DFT results

Q: What does PBEsol give for a (001)-oriented surface of C11b NbSi2 (slab thickness = 8.2 Å)?
A: The density of states within about 0.2 eV of the Fermi level is 0.372 states/eV per atom.

Q: What does LDA give for a 2D sheet of ordered As2Se1.5S1.5 (remark: doubtful: it relaxed to a cell whose proportions differ from the given one's by over 8%)?
A: The electron affinity is 3.9 eV.

Task: estimate the r2SCAN result for orthorhombic Ta2NbMoCo12 (Imm2).
Answer: computed band gap 0.0 eV

Q: What does PBE+D3(BJ) give for orthorhombic NbWS3Te (Pmm2)?
A: The energy of formation is -0.9 eV/atom.

Task: estimate the PET-OMAD-S (machine-learned potential) result for tetragonal AgCuIn4 (I422).
Answer: volume 20 Å³/atom

Experiment gives bulk AlP (zincblende, F-43m) a band gap of 2.45 eV (298 K, indirect).
Q: What does PBEsol give for a (110)-oriented surface of zinc blende AlP (slab thickness = 9.7 Å)?
A: The computed band gap is 0.9 eV.

Task: estimate the LDA result for a neutral N interstitial in HgIn (R-3m) (32-atom cell, Hg-rich) (remark: doubtful: it includes the strain energy of another functional's geometry).
Answer: defect formation energy 0.7 eV

Task: estimate the PBE result for substitutional N on the C site (site 3 of 5) in monoclinic ordered Hf0.875Zr0.125C (C2/m) (dopant: N, 6.25%).
Answer: lattice constant a 10.40 Å, lattice constant b 4.648 Å, lattice constant c 9.298 Å, mean distance from the doped site to its 6 nearest neighbours 2.332 Å and change in volume per atom -0.391 %

Experiment gives FeBr2 (P-3m1) an ordered moment of 4.4 μB (hexagonal, for Fe, neutron diffraction).
Task: estimate the rev-vdW-DF2 result for CdI2-type FeBr2.
Answer: density of states within about 0.4 eV of the Fermi level 0.883 states/eV per atom, spin polarisation near the Fermi level -98.19 % and largest spin moment on one atom 3.451 μB

Task: estimate the HSEsol result for monoclinic TiGeAs2O (P2_1).
Answer: computed band gap 0.8 eV

Task: estimate the PBEsol result for Ga substituting for Zn in LiZnP (F-43m) (25% Ga) (remark: doubtful).
Answer: change in volume per atom 4.110 %

In the lab, undoped BN (P-6m2) shows an optical gap of 6.04 eV (deep-UV cryogenic micro-photoluminescence of the exciton).
Task: estimate the LDA result for substitutional C on the N site (site 1 of 2) in hexagonal BN (P-6m2) (substitution level 1/18).
Answer: computed widest gap near the Fermi level 3.107 eV and computed gap between filled and empty levels 0.178 eV

Q: What does PBE give for the (11-20) surface of wurtzite AlN (P63mc) (9.3 Å film)?
A: The surface energy is 2.4 J/m2.

Q: What does RPBE give for a (100)-oriented surface of tetragonal NaAlGe (P4/nmm) (slab thickness = 6.3 Å) (remark: doubtful: it includes the strain energy of another functional's geometry)?
A: The surface energy is 0.5 J/m2.

Q: What does PBE give for TiTaNbC3 (P3m1)?
A: The density of states within about 0.4 eV of the Fermi level is 0.329 states/eV per atom.

Q: What does SevenNet-l3i5 (machine-learned potential) give for monoclinic TaWMoAsP2 (Cm)?
A: The bulk modulus is 183 GPa.

Q: What does PBE give for Ge3Hf3N8 (P-6)?
A: The lattice constant a is 8.581 Å and the lattice constant c is 3.280 Å.

Measurements on SnS2 (P-3m1) find an ionisation energy of 6.44 eV (single crystal, 300 K, slight surface contamination, possible band bending, XPS).
Task: estimate the PBE0@PBE result for a sheet of 2H-SnS2 (P-3m1) (1 layer).
Answer: ionization energy 7.7 eV

Task: estimate the MACE-MPA-0 (machine-learned potential) result for a neutral vacant O site (site 5 of 6) in trigonal ordered Mg0.5Zn0.5O (P3m1) (36-site supercell, all Δμ = 0 relative to the elemental phases).
Answer: defect formation energy 5.8 eV

Task: estimate the PBE+D3(BJ) result for a 2D sheet of monoclinic Hf2P3I3 (Pm) (1-layer slab) (remark: doubtful).
Answer: work function 5.1 eV

Task: estimate the MACE-MPA-0 (machine-learned potential) result for tetragonal AgAuRe2O8 (I-4).
Answer: highest zone-centre vibration of the computed cell 931.2 cm⁻¹

Task: estimate the r2SCAN result for the (10-10) surface of Zr3Ru3VSi2 (P-62m) (17.2 Å film).
Answer: work function 3.4 eV

Experiment gives unstrained Zr2Al (I4/mcm) a = 6.854, c = 5.501 Å (powder, X-ray diffraction).
Task: estimate the PBEsol result for Zr2Al (I4/mcm) (under -0.8% of biaxial strain in the (001) plane).
Answer: lattice constant a 6.731 Å and lattice constant c 5.363 Å

When WSi2 (I4/mmm) is measured, the work function is 4.62 eV.
Q: What does LDA give for a (11-20)-oriented surface of C40 WSi2 (slab thickness = 10.0 Å)?
A: The work function is 4.8 eV.

Q: What does MACE-MPA-0 (machine-learned potential) give for monoclinic Hf3Zr3N4O6 (Cm)?
A: The bulk modulus is 176 GPa.

Task: estimate the LDA result for a 2D sheet of monoclinic ZrSnS4 (P2/m) (1-layer slab).
Answer: energy of formation -1.0 eV/atom

Q: What does LDA give for a neutral vacant Ga site (site 4 of 4) in trigonal ordered GaSb0.25As0.75 (P3m1) (32 atoms/cell) (remark: doubtful)?
A: The net spin moment of the cell is 0.197 μB and the largest spin moment on one atom is 0.048 μB.

Task: estimate the AM05 result for orthorhombic TiMoSi4 (F222) (remark: doubtful: it includes the strain energy of another functional's geometry).
Answer: energy of formation -0.7 eV/atom

Q: What does PBEsol give for substitutional Si on the Ga site (site 1 of 3) in trigonal ordered Ga0.375Al0.625N (P3m1) (dopant: Si, 16.7%)?
A: The lattice constant a is 3.137 Å, the lattice constant c is 20.19 Å, the mean distance from the doped site to its 4 nearest neighbours is 1.857 Å and the change in volume per atom is -0.459 %.

Task: estimate the PBE+D3 result for orthorhombic AuIn2Sn2 (Fmm2).
Answer: computed band gap 0.0 eV

Task: estimate the PBEsol result for Cd substituting for Mg (site 1 of 2) in Mg3Zn2O5 (I4/mmm) (1 in 15).
Answer: substitution energy 4.0 eV

Task: estimate the PBEsol result for a (010)-oriented surface of monoclinic ordered In0.75Ga0.25P (Cm) (slab thickness = 4.1 Å).
Answer: surface energy 0.5 J/m2